DFT results

1. D03 Fe3Ge: BEEF-vdW mean density of states in a window of roughly ±0.2 eV centred on EF 0.748 states/eV per atom, ⟨vF⟩ 2.898 10⁵ m/s, degree of spin polarisation around EF -24.76 %, maximum spin magnetic moment on a single atom 2.537 μ_B, MAE (positive for easy axis) 0.000 meV/atom, magnetocrystalline anisotropy energy density (positive for an easy axis) 0.000 MJ/m³ [experiment: Fe3Ge (Pm-3m): ordered moment 2.2 μB (for Fe, magnetization and Mossbauer spectroscopy)]